DFT results

Within r²SCAN, barium lanthanum copper nitride (BaLa2Cu2N3) (space group I4/mmm, no. 139) is found to have a bulk modulus of 93 GPa.

As measured, Fe2GeO4 (Fd-3m) has an optical gap of 2.3 eV (spinel, single crystal, approximate, optical absorption edge). Within HSE, Fe2GeO4 (space group Fd-3m, no. 227) is found to have a calculated band gap of 2.2 eV.

The (0001) surface of Ti2AuC (space group P63/mmc) was studied in r²SCAN, where its surface energy equals 1.7 J/m².

Mg6Se5S (space group C2/m, no. 12) was studied in r²SCAN, where its density equals 3.98 g/cm³, its energy above competing phases equals 18 meV/atom and its cohesive energy equals 3.65 eV/atom.

Within r²SCAN, Ba3PO2N2H (space group P21/c, no. 14) is found to have a volume of 17 Å³ per atom.

Within r2SCAN+rVV10, the (021) surface of CdPdSn2O6 (space group Cmmm) is found to have an ionization energy of 5.3 eV.

Within r²SCAN, the (01-12) surface of BeTiN2 (space group P3m1) is found to have a surface energy of 1.5 J/m².

Within HSEsol, Ag16Cd8RuSi7Se24S8 (space group Cm, no. 8) is found to have a magnetic moment of 0.0 μB per atom.

Within r2SCAN+rVV10, lutetium zirconium telluride (Lu14ZrTe18) (space group P1, no. 1) is found to have a shear modulus of 35 GPa and a Young's modulus of 86 GPa.

Within r²SCAN, Li4BaSrCaSi2N6(01-1) (space group P1, no. 1) (remark: may be polar) is found to have a surface energy of 0.8 J/m².

ThRuZnH2 (space group P63/mmc) was studied in GGA-PBEsol, where its magnetic moment equals 0.0 μB per atom.

Within r²SCAN, Lu2HfO4S (space group R-3m, no. 166) is found to have a hole self-trapping energy of 0.25 eV and a depth of the self-trapped hole's level of 1.86 eV.

strontium cadmium hafnium oxide (SrCdHf2O6) (space group Pmc21, no. 26) was studied in r²SCAN, where its shear modulus equals 84 GPa and its Young's modulus equals 217 GPa.

When AlSb (F-43m) is measured, the highest zone-centre phonon is 319 cm⁻¹ (infrared reststrahlen reflectivity). Within r2SCAN, harmonic, wurtzite AlSb (space group P63mc, no. 186) is found to have a lowest optical phonon at Γ (negative if imaginary) by r2SCAN of 51 cm⁻¹, a highest phonon at Γ without the LO shift by r2SCAN of 325 cm⁻¹, a lowest phonon among the waves that double the cell (negative if imaginary) by r2SCAN of 44 cm⁻¹, a most imaginary phonon (negative, or 0 if there is none) by r2SCAN of 0 cm⁻¹, a top of the phonon spectrum by r2SCAN of 335 cm⁻¹ and a mean phonon frequency by r2SCAN of 198 cm⁻¹.

platinum gallium silicide (Pt5Ga2Si8) (space group I4/m, no. 87) was studied in r²SCAN, where its formation energy equals -0.5 eV per atom.

The (110) face of hafnium nickel arsenide (HfNi4As2) (space group P42/mnm, no. 136) (without spin polarization) was studied in r²SCAN, where its surface energy equals 1.6 J/m².

Within r²SCAN, SrLa7GaAl7O24(11-20) (space group R3, no. 146) is found to have a surface energy of 1.5 J/m².

Within HSE, RbBa4O4 (space group I4/mmm) is found to have a calculated band gap of 0.0 eV.

Within GGA-PBEsol, Sr2Nb2O7 (space group Fd-3m) (remark: with most of the surface rearranged) is found to have a flatness of the equilibrium shape of 1, an elongation of the equilibrium shape of 1 and a sphericity of the equilibrium shape of 0.95.

Within r2SCAN+rVV10, CaY3Sb4S12 (space group Pm, no. 6) is found to have a formation energy of -1.2 eV per atom.

Experiment gives In2Se (phase not stated) a density of 6.17 g/cm³. Within r2SCAN+D4, In2Se (space group P-3m1) is found to have a density of 6.34 g/cm³, an energy above competing phases of 55 meV/atom and a states at Fermi level of 0.28 per eV per atom.

Within r²SCAN, TiTaFeCoAs2(021) (space group Pmn21, no. 31) (without spin polarization) (remark: may be polar) is found to have a surface energy of 2.2 J/m².

Within r²SCAN, CsTb7Ni4Cu12Si14As2 (space group P4/mmm, no. 123) is found to have a density of 7.05 g/cm³, an energy above competing phases of 35 meV/atom and a states at Fermi level of 0.36 per eV per atom.

Within r²SCAN, Cs2Ba2TiNb2O10 (space group Amm2) is found to have a bulk modulus of 57 GPa.